First-principles data

Task: estimate the PBE+D3(BJ) result for TiWS2Se2 (P-6m2).
Answer: average volume per atom 19 A^3/atom

Q: What does PBEsol give for Ni2PtPd (C2/m) (-1% biaxial strain in the (001) plane)?
A: The distance from Pt to its farthest first-shell neighbor is 2.677 angstrom and the ε_zz (z normal to the (001) plane) is 1.071 %.

Task: estimate the PBE result for MgGaScO4 (R3m) (+3% biaxial strain in the (10-10) plane).
Answer: average volume per atom 12 A^3/atom

Task: estimate the PBE result for Si3Ge2Sn (Imm2).
Answer: distance from Sn to its farthest first-shell neighbor 2.615 angstrom

Q: What does revPBE give for SiGe (P-6m2) (+2% uniaxial strain along [11-20], other dimensions held)?
A: The calculated minimum direct band gap is 0.428 eV.

Q: What does LDA give for zinc-blende NbN?
A: The DOS near E_F (about ±0.2 eV) is 0.660 states/eV per atom and the E − E(I41md) is 489.5 meV per atom.

Task: estimate the PBE result for hcp Li (P63/mmc).
Answer: direction-averaged Drude plasma frequency 6.477 eV, free-carrier plasma energy in the ab plane 6.343 eV, Drude plasma energy ħω_p along the c axis 6.737 eV, orientation-averaged ρλ product 9.774 10⁻¹⁶ Ω m², ab-plane ρ × λ 10.05 10⁻¹⁶ Ω m² and ρ_0λ along c 9.268 10⁻¹⁶ Ω m²
In experiments on Li (Im-3m), the plasma energy is 6.4 eV (Drude fit to optical data) and the plasma energy is 6.4 eV (by fitting optical data).

Q: What does HSE06@PBE give for Al6GaYN8 (C2/m)?
A: The calculated minimum direct band gap is 4.327 eV.

Q: What does PBE give for Ga2SiO5 (Pnnm) (-0.5% biaxial strain in the (010) plane)?
A: The cell length a is 8.063 angstrom, the cell parameter along the b axis is 8.271 angstrom, the c-axis lattice parameter is 5.793 angstrom, the D_calc is 4.255 g/cm^3, the average nearest-neighbor distance is 1.747 angstrom and the shortest bond length from O to its first coordination sphere is 1.645 angstrom.

Q: What does LDA give for Ta2O5 (Cmmm) (+4.5% shear strain between [010] and [100]) (remark: doubtful)?
A: The CBM effective mass is 0.48 mₑ.

Task: estimate the MACE-MPA-0 (machine-learned potential) result for FeKSSe (Cc) (remark: not the ground state).
Answer: min. optical phonon freq. at Γ (imag. as negative) 45.62 cm⁻¹

Task: estimate the PBE result for Sn2ScKO6 (Amm2) (remark: doubtful: it includes the strain energy of another functional's geometry).
Answer: heat of formation -1.9 eV atom⁻¹

Q: What does PBEsol give for Ni3IrGeSi3 (Pm)?
A: The average volume per atom is 13 A^3/atom.

Task: estimate the PBE result for NbLuO4 (P-4m2).
Answer: directionally averaged hole effective mass (harmonic mean) 1.479 mₑ

Q: What does PBE+D3(BJ) give for MoW2TaS8 (Pmm2)?
A: The cell length a is 3.192 angstrom, the cell parameter along the b axis is 11.98 angstrom, the c-axis lattice parameter is 5.534 angstrom, the D_calc is 7.067 g/cm^3, the average nearest-neighbor distance is 2.413 angstrom and the shortest bond length from W to its first coordination sphere is 2.406 angstrom.

Task: estimate the PBE result for InPdPrO4 (I4mm).
Answer: net magnetic moment μ 0.2 μB per atom

Task: estimate the EAM (force field) result for Au (at 4 GPa).
Answer: average volume per atom 17 A^3/atom
Measurements on Au (Fm-3m) at ambient pressure find a volume of 16.88 Å³/atom (293 K, diffraction).

Task: estimate the PBE result for Ga2In2SbP3 (Cmm2) (+5.4% shear strain between [100] and [010]).
Answer: strain-induced change in total energy 5.213 meV per atom and shear stress component 1.205 GPa

Q: What does PBEsol give for Sn2MnO4 (Fmmm)?
A: The average volume per atom is 12 A^3/atom.

Q: What does PBE give for a two-dimensional structure of InBiSnTe4 (remark: doubtful)?
A: The IP is 4.9 eV.

Q: What does r2SCAN give for Pd8Ge3Si (Pmm2) (at 8 GPa)?
A: The cell length a is 4.286 angstrom, the cell parameter along the b axis is 5.517 angstrom, the c-axis lattice parameter is 7.183 angstrom, the D_calc is 10.73 g/cm^3, the average nearest-neighbor distance is 2.503 angstrom and the shortest bond length from Pd to its first coordination sphere is 2.385 angstrom.

Q: What does PBEsol give for IrPtGeSi (P4mm)?
A: The average volume per atom is 15 A^3/atom.

Task: estimate the PBE result for AlGaIn2N4 (Cm).
Answer: shortest bond length from Ga to its first coordination sphere 1.935 angstrom and distance from Ga to its farthest first-shell neighbor 2.030 angstrom

Task: estimate the HSEsol result for a two-dimensional structure of SiSSe (remark: doubtful).
Answer: electron affinity χ 5.2 eV

Q: What does r2SCAN give for SrBa2F6 (P-3m1) (remark: doubtful)?
A: The directionally averaged hole effective mass (harmonic mean) is 5.834 mₑ.

Task: estimate the PBE result for Ga2ZnTi (P4/mmm) (+0.5% uniaxial strain along [001]).
Answer: average volume per atom 15 A^3/atom

Task: estimate the r2SCAN+D3(BJ) result for Sn5MgO6 (P4mm) (-0.8% biaxial strain in the (001) plane).
Answer: CBM effective mass 0.37 mₑ

Task: estimate the PBEsol result for Al2NP (P-4m2).
Answer: average volume per atom 15 A^3/atom

Task: estimate the PBE result for Al2GaP3 (P3m1).
Answer: CBM effective mass 0.35 mₑ

Task: estimate the MACE-MPA-0 (machine-learned potential) result for YLaH2O4 (Pm).
Answer: heat of formation -2.8 eV atom⁻¹

Task: estimate the LAK result for tetragonal perovskite TiBaO3 (+3% biaxial strain in the (100) plane, other dimensions held).
Answer: CBM effective mass 0.79 mₑ
Experimentally, TiBaO3 (P4mm) has an electron mass of 6.5 m_e (n-type).

Q: What does PBEsol give for CaCl2 (Fm-3m) (+3% biaxial strain in the (001) plane, other dimensions held)?
A: The min. optical phonon freq. at Γ (imag. as negative) is 129.4 cm⁻¹, the average electronic part of the relative permittivity is 3.134, the zero-frequency electronic refractive index (directional average) is 1.770 and the Δn (n_e − n_o) is -0.004.
Experiment gives unstrained CaCl2 (hydrophilite, Pnnm) a refractive index of 1.605 (at 589 nm).